DFT results

When TiAu$_5$ [Cmmm, No. 65] (at p = 10 GPa) is calculated with r2SCAN (remark: without LO-TO splitting), the highest-frequency Γ mode without LO–TO splitting is 229 cm⁻¹.
We ran GFN1-xTB (tight binding) on Ge$_2$Sn$_5$Si [Cmm2, No. 35] (+3% (001) biaxial strain, out-of-plane dimension fixed) (remark: doubtful: it relaxed to a cell whose proportions differ from the given one's by over 8%; without LO-TO splitting) and found that its highest-frequency Γ mode without LO–TO splitting is 343 cm⁻¹.
When MgHf2Au3 [P4/mmm] (at 10 GPa) is calculated with HSE06 (remark: without LO-TO splitting), the highest-frequency Γ mode without LO–TO splitting is 278 cm⁻¹.
We ran HSE06 on InBiTa$_2$O$_8$ [P$\bar{1}$, No. 2] (-1.6% (001) biaxial strain) (remark: without LO-TO splitting) and found that its highest-frequency Γ mode without LO–TO splitting is 885 cm⁻¹.
When SrMgS2O8 [R-3] (-1.5% biaxial strain in the (0001) plane) is calculated with HISS (remark: without LO-TO splitting), the highest-frequency Γ mode without LO–TO splitting is 1251 cm⁻¹.
When VBiO$_5$ [C2/c, No. 15] (+0.75% (001) biaxial strain) is calculated with PBEsol (remark: without LO-TO splitting), the highest-frequency Γ mode without LO–TO splitting is 878 cm⁻¹.
We ran r2SCAN on Rh$_2$In$_3$ [P$\bar{3}$m1, No. 164] (uniaxial [0001] strain of -1.6%) (remark: without LO-TO splitting) and found that its highest-frequency Γ mode without LO–TO splitting is 213 cm⁻¹.
When V$_4$AuC$_2$S [P$\bar{6}$m2, No. 187] is calculated with PBEsol (remark: without LO-TO splitting), the highest-frequency Γ mode without LO–TO splitting is 706 cm⁻¹.
We ran r2SCAN on CaSrSTe [R3m, No. 160] (remark: without LO-TO splitting) and found that its highest-frequency Γ mode without LO–TO splitting is 218 cm⁻¹.
We ran SevenNet-0+D3(BJ) (machine-learned potential) on Ca2InSbO6 [C2/m] (remark: without LO-TO splitting) and found that its highest-frequency Γ mode without LO–TO splitting is 719 cm⁻¹.
We ran r2SCAN on KLiO [P4/nmm] (remark: without LO-TO splitting) and found that its highest-frequency Γ mode without LO–TO splitting is 559 cm⁻¹.
As measured, unstrained ZnTe (F-43m) has a highest zone-centre phonon of 176.8 cm⁻¹ (inelastic neutron scattering at room temperature). We ran PBEsol on wurtzite ZnTe [P63mc] (+1.12% shear strain between [0001] and [1-100]) (remark: without LO-TO splitting) and found that its highest-frequency Γ mode without LO–TO splitting is 184 cm⁻¹.
We ran HSE06 on RbLiZnF$_6$ [P312, No. 149] (remark: without LO-TO splitting) and found that its highest-frequency Γ mode without LO–TO splitting is 472 cm⁻¹.
We ran PET-OMat-S (machine-learned potential) on CuZn2AlSe4 [I-42m] (remark: without LO-TO splitting) and found that its highest-frequency Γ mode without LO–TO splitting is 336 cm⁻¹.
When Al$_5$N$_2$P$_3$ [R3m, No. 160] (uniaxial [11$\bar{2}$0] strain of -2.4%) is calculated with BEEF-vdW (remark: without LO-TO splitting), the highest-frequency Γ mode without LO–TO splitting is 702 cm⁻¹.
When NiCuIn4 [P4/mmm] (at 6 GPa) is calculated with PET-MAD-S 1.6 (machine-learned potential) (remark: without LO-TO splitting), the highest-frequency Γ mode without LO–TO splitting is 215 cm⁻¹.